DFT results

Compound	Space group	Case	Method	Volume [Å^3/atom]	expt.
orthorhombic Al₃W₃Nb₂TaTi₃	Imm2, #44	+1% biaxial strain in the (001) plane	r2SCAN	16.5	-
orthorhombic ordered GaP₀.₆Sb₀.₄	Imm2, #44	-	r2SCAN	23.4	-
monoclinic ordered Ga₀.₂₅Al₀.₇₅	C2/m, #12	-	PBEsol	16.4	-
tetragonal Pt₅AgY₂P₂	I4mm, #107	-	PET-MAD-S 1.6 (machine-learned potential)	17.7	-
trigonal InCo₂Ge₂	P3̄m1, #164	-	vdW-DF-C09	15.3	-
orthorhombic Nb₂TaN₅	Cmc2₁, #36	-	PET-OMat-S (machine-learned potential)	13.2	-
tetragonal Cd₃PtBa	I4mm, #107	-	SevenNet-l3i5 (machine-learned potential)	26.8	-
RuB	P-6m2	+2.4% biaxial strain in the (11-20) plane	r2SCAN	10.4	-
rhombohedral GaScO₃	R3̄c, #167	-	MS0	10.4	-
tetragonal titanium monosulfide	I4₁md, #109	-	LDA	14.0	TiS (R-3m): volume = 14.86 Å³/atom (diffraction)
Ag2CdSiS3Se	Cm	-	r2SCAN	23.0	-
ZrV4W	F-43m	-	PET-MAD-S 1.6 (machine-learned potential)	15.3	-
WSe3	Imma	-	LDA	22.4	-
trigonal ordered In₀.₂₅Ga₀.₇₅P₀.₂₅As₀.₇₅	P3m1, #156	-	PBEsol	23.3	-
Ta3Sn	Pm-3n	-	PBEsol	18.2	volume = 18.36 Å³/atom (diffraction)
tetragonal AlTlCu₂S₄	I4̄, #82	-	r2SCAN	20.2	-
NSe2O	P-1	at 1 GPa	r2SCAN+D3(BJ)	18.3	-
hexagonal HfLuN	P6̄m2, #187	-	LDA	15.8	-
cubic ordered Sc₃Si₀.₅Ge₀.₅C	Fm3̄m, #225	-1.6% biaxial strain in the (001) plane	HSE06	16.8	-
Nb8Ir	I4/mmm	-	HSE06	17.3	-
monoclinic Sn₄AsI₅	C2/m, #12	-	HSE06	38.4	-
monoclinic MoTeS₄	P2/m, #10	+1% biaxial strain in the (100) plane	r2SCAN+rVV10	22.9	-
Ta4CuAl3	P3m1	-	HSE06	16.8	-
YFe2Ga2C	P4/mmm	-1.5% biaxial strain in the (001) plane	optB88-vdW	13.4	-
orthorhombic Cu₄LaCa	Imm2, #44	-	PET-OMat-S (machine-learned potential)	19.4	-
monoclinic In₂CaSr₂As₄	C2/m, #12	-	CAM-B3LYP	30.2	-
tetragonal ordered Ba₀.₂₅Ca₀.₇₅Se	P4/mmm, #123	at 6 GPa	SG4	25.4	-
rhombohedral GeHgSe₂	R3m, #160	-	r2SCAN+rVV10	26.4	-
cubic ordered Sn₀.₈₇₅Si₀.₁₂₅	P4̄3m, #215	-	PET-OMat-S (machine-learned potential)	34.5	-
WMoPt4	P4/mmm	+0.8% uniaxial strain along [001]	HSE06	15.1	-
CaNiSi2	R3m	-	HSE06	17.8	-
KAuO2	C2/m	-	r2SCAN	16.7	KAuO2 (Pmmm): volume = 15.75 Å³/atom (diffraction)